crystal & symmetry & experiment & functional & calculated energy gap [eV] \\
\hline
RaCd$_{2}$P$_{2}$ & I4/mmm & - & DFT-HSE06 & 0.9 \\
HgPtSe3 & C2/m & - & DFT-HSE06 & 0.8 \\
Ti$_{5}$ZnSb$_{3}$ & P6$_{3}$/mcm & - & DFT-PBE & 0.0 \\
MgCoSe2 & R3m & - & DFT-HSE06 & 2.8 \\
BaZnF4 & Cmc21 & - & r²SCAN0 & 8.4 \\
BaMg(CO3)2 & R-3c & - & DD-r²SCANH with spin-orbit coupling & 8.6 \\
TiNbO4 & P-1 & - & r²SCAN+D4 & 0.6 \\
Ta$_{5}$C$_{2}$PS$_{2}$ & P3m1 & - & r²SCAN+rVV10 & 0.0 \\
CsZnSb & P6$_{3}$/mmc & - & DFT-HSE06 & 1.1 \\
monoclinic RbK2LuBr6 & Pc & - & DFT-HSE06 & 5.9 \\
Ba3SiTeS4 & I4/mcm & - & HSEsol & 2.8 \\
lithium metaborate & Pna2$_{1}$ & LiBO2 (P21/c): optical gap 7.56 eV (vacuum-UV transmission cutoff) & DD-r²SCANH & 12.3 \\
ScPtAs & F$\bar{4}$3m & - & DFT-r2SCAN & 0.0 \\
Sn$_{2}$OF$_{2}$ & Amm2 & - & HSE06+D3 & 2.2 \\
CuScS$_{2}$ & P3m1 & band gap 1.8 eV (optical absorption) & r²SCANh & 1.8 \\
Ba$_{2}$CaReO$_{6}$ & Fm$\bar{3}$m & - & DFT-PBE & 0.0 \\
Li$_{3}$Cr$_{2}$O$_{5}$ & P1 & - & r²SCAN+U & 0.4 \\
CuPS & Cc & - & HSEsol & 1.9 \\
RbNaPtAs$_{2}$ & Pbcm & - & DFT-HSE06 & 1.6 \\
GaSeBr & Pmn2$_{1}$ & - & DD-r²SCANH with spin-orbit coupling & 3.8 \\
NaMnP & P4/nmm & - & DFT-HSE06 & 1.6 \\
LuSiNS$_{2}$ & P2$_{1}$ & - & DFT-HSE06 & 1.4 \\
Y$_{3}$Co$_{2}$In$_{4}$ & P$\bar{6}$ & - & DFT-r2SCAN & 0.0 \\
GdCBr & C2/m & - & r²SCAN+rVV10 & 0.0 \\
Ba$_{3}$Lu$_{4}$O$_{9}$ & R32 & Ba3Lu4O9 (R3): band gap 5.64 eV (powder, diffuse reflectance) & DFT-HSE06 & 4.8 \\
RbAuSe & Cmcm & - & DD-r²SCANH with spin-orbit coupling & 3.3 \\
zinc monosulfide & Pm$\bar{3}$n & ZnS (zincblende, F-43m): band gap 3.8 eV (direct) & r²SCANh & 3.2 \\
LiBe$_{3}$AlO$_{5}$ & P6$_{3}$mc & - & DFT-HSE06 & 9.2 \\
delafossite silver aluminium oxide & R$\bar{3}$m & band gap 3.2 eV (3-layer polytype, powder, diffuse reflectance) & DFT-HSE06 & 2.8 \\
GaN$_{2}$Cl$_{3}$ & P6$_{3}$mc & - & r²SCAN+D4 & 4.9 \\
LiBaYSe$_{3}$ & P2$_{1}$/m & - & DD-RSH-CAM with spin-orbit coupling & 2.6 \\
Sc$_{3}$TiAs$_{2}$ & P4/mmm & - & DFT-PBE & 0.0 \\